r²SCAN gives BaCuSi [P63/mmc, No. 194] a volume of 25 Å³ per atom.
In experiments on ErGa3 (Pm-3m), the formation enthalpy is -206.4 kJ/mol, or -0.5348 eV/atom (high-temperature direct synthesis calorimetry). r²SCAN gives ErGa3 [Pm-3m, No. 221] a formation energy of -0.5 eV per atom.
r2SCAN+rVV10 predicts that Cs2TlSbI6 [C2/m, No. 12] has a density-of-states mass of the electrons of 0.35 mₑ, an electron mass in the lightest direction of 0.17 mₑ, an electron mass in the heaviest direction of 1.16 mₑ, an electrons' distance to the next band at their edge of 0.12 eV, a density-of-states mass of the holes of 0.16 mₑ and a hole mass in the lightest direction of 0.14 mₑ.
Boltzmann equation in r2SCAN gives Zn2SnGeN4 [Pmn21, No. 31] (temperature: 300) a mean lattice thermal conductivity in r2SCAN at 300 K of 45.1 W/(m K), a lattice thermal conductivity in its worst direction at 300 K by the Boltzmann equation in r2SCAN of 39.18 W/(m K), a ratio of the best direction's lattice thermal conductivity to the worst's at 300 K by the Boltzmann equation in r2SCAN of 1.24, a mean width of the phonons, as a share of their frequency, at 300 K by the Boltzmann equation in r2SCAN of 0.6 % and a share of the lattice thermal conductivity that is tunnelling between modes at 300 K by the Boltzmann equation in r2SCAN of 0.0 %.
r2SCAN+D4 gives Cd2P2Se6 [R-3, No. 148] a magnetic moment of 0.0 μB per atom.
HSE06 predicts that ZnGaSnP3 [Cc, No. 9] has a magnetic moment of 0.0 μB per atom.
r2SCAN, of the electrons alone, at long wavelengths predicts that K4CdAs2 [R-3m, No. 166] has a birefringence of 0.414 and a refractive index of 2.175.
PBEsol with the coupling to phonons gives ZrBH [R-3m] a Sommerfeld coefficient γ of 0.96 mJ/(mol K²).
GGA-PBE gives SnB2O3F2 [P31m] a formation energy of -2.3 eV per atom.
r2SCAN+rVV10 gives NbO2F [Cc, No. 9] a formation energy of -3.0 eV per atom.
r2SCAN+rVV10 gives CaHSeI [Ima2] a magnetic moment of 0.0 μB per atom.
r²SCAN gives tetragonal HfH2 a root-mean-square Fermi velocity of 6.01 10⁵ m/s and a ratio of the middle to the lowest plasma frequency of 1.0.
r2SCAN+rVV10 gives MoS3 [P-1, No. 2] a largest atomic moment of 0.76 μB, a magnetisation of 0.00 T and a lead of parallel spins over the best other order of -202 meV per magnetic atom.
r2SCAN+rVV10 predicts that KBr3 [R-3m, No. 166] has a density of 3.65 g/cm³ and a cohesive energy of 2.32 eV/atom.
r2SCAN+rVV10 gives LaTiTaO6 [Cm, No. 8] a formation energy of -3.5 eV per atom.
vdW-DF-cx gives Si2SeS3 [P2221] a magnetic moment of 0.0 μB per atom.